Simulation summary

InGa3Sb4 [Amm2]
functional: PBE+D3
atomic volume: 31 Å3/atom

Li2MnO2F [Cc]
functional: GGA-PBEsol
largest local magnetic moment (spin contribution): 3.604 Bohr magnetons

silica [Cc], -2.4% uniaxial strain along [010]
functional: rev-vdW-DF2
conduction-band effective mass: 0.52 m_0
experiment: SiO2 (amorphous): electron mass = 0.5 m_e (film, tunnelling effective mass, thermally grown thin oxide, Fowler-Nordheim tunnelling)

FeNbO2Se2 [Cmmm]
functional: CHGNet 0.3.0 (machine-learned potential)
remark: not the ground state
atomic volume: 16 Å3/atom

BiAuS2 [P3m1], on the lattice of AuBiSe2
functional: GGA-PBEsol
D(E) averaged from about 0.2 eV below to about 0.2 eV above EF: 0.241 states/eV per atom
average vF: 3.976 10⁵ m/s

ordered Hf0.5Ti0.5Si2 [Amm2]
functional: GGA-PBE
atomic volume: 15 Å3/atom

Nb2LiNaO6 [R3]
functional: GGA-PBEsol
a-axis length: 5.335 angstrom
c-axis length: 13.80 angstrom
theoretical density: 4.565 g/cm³
mean nearest-neighbour distance: 1.957 angstrom
shortest Li nearest-neighbour distance: 2.190 angstrom
maximum distance from Li to its first-shell neighbors: 2.220 angstrom

W7Na [P-4m2], +3% biaxial strain in the (110) plane
functional: PET-OMAD-S (machine-learned potential)
atomic volume: 16 Å3/atom

NiLuP [F-43m]
functional: LDA
conduction-band effective mass: 0.61 m_0

Li3LaBa2O7 [Pmmm]
functional: GGA-PBEsol
remark: doubtful
D(E) averaged from about 0.4 eV below to about 0.4 eV above EF: 0.905 states/eV per atom

ordered ZnS0.5Se0.5 [R-3m]
functional: WC
atomic volume: 17 Å3/atom

NbTaLi2O6 [R3]
functional: GGA-PBE
a-axis length: 5.187 angstrom
c-axis length: 13.96 angstrom
theoretical density: 5.878 g/cm³
mean nearest-neighbour distance: 1.940 angstrom
shortest Ta nearest-neighbour distance: 1.913 angstrom
maximum distance from Ta to its first-shell neighbors: 2.112 angstrom

magnesium sulfate [I-4]
functional: GGA-PBE
conduction-band effective mass: 0.61 m_0

GaB5P6 [Cm], +1.5% biaxial strain in the (001) plane, other dimensions held
functional: GGA-PBE
E(ε) − E(0): 6.619 meV atom⁻¹
avg. in-plane stress (+ = tension): 5.362 GPa

SnHg2PbO5 [P3m1]
functional: revPBE+D3(BJ)
atomic volume: 16 Å3/atom

hcp rhodium
functional: r²SCAN
atomic volume: 14 Å3/atom
experiment: Rh (Fm-3m): volume = 13.75 Å³/atom (diffraction)